Q: What does r2SCAN give for MnNi4In (#186)?
A: The V/N is 12.7 Å³ per atom.

Task: estimate the r2SCAN result for Li2HfAs2 (#164).
Answer: shear modulus 49.1 GPa and Young's modulus E 117 GPa

Task: estimate the r2SCAN result for Sr3CuFe2O8 (#123).
Answer: net magnetic moment μ 0.00 μB per atom

Q: What does r2SCAN give for Mg3VO4 (#13)?
A: The calculated direct band gap is 2.26 eV.

Task: estimate the r2SCAN result for ordered Fe2As0.5P0.5 (#6).
Answer: net magnetic moment μ 0.00 μB per atom

Task: estimate the r2SCAN+rVV10 result for K3LuBr6 (#146).
Answer: V/N 36.1 Å³ per atom

Task: estimate the r2SCAN result for BaBeB2O5 (P21).
Answer: D_calc 4.02 g/cc, ΔE vs. competing phases 94 meV per atom and E_coh per atom 6.44 eV/atom

Q: What does r2SCAN give for MgCo3B2 (#191)?
A: The shear modulus is 126 GPa and the Young's modulus E is 317 GPa.

Q: What does r2SCAN+U+rVV10 give for Mn4F11 (P1)?
A: The calculated direct band gap is 0.62 eV.

Q: What does r2SCAN+rVV10 give for AcPtSb (#194)?
A: The V/N is 27.0 Å³ per atom.

Task: estimate the HSE06 result for Li2MgAl (#216).
Answer: net magnetic moment μ 0.00 μB per atom

Task: estimate the r2SCAN result for face-centered cubic thorium (treated as non-magnetic).
Answer: V/N 32.0 Å³ per atom
Experimentally, Th (Fm-3m) has a volume of 32.86 Å³/atom (diffraction).

Q: What does r2SCAN+D4 give for PH4Cl3 (#36)?
A: The D_calc is 1.80 g/cc and the ΔE vs. competing phases is 8 meV per atom.

Task: estimate the r2SCAN result for Li3AuC4 (#139).
Answer: calculated direct band gap 1.24 eV

Q: What does r2SCAN give for Li9NSe3 (#221)?
A: The D_calc is 2.81 g/cc, the ΔE vs. competing phases is 8 meV per atom and the E_coh per atom is 3.16 eV/atom.

Task: estimate the HSE06 result for NbSiSe4I4 (#2).
Answer: calculated energy band gap 1.26 eV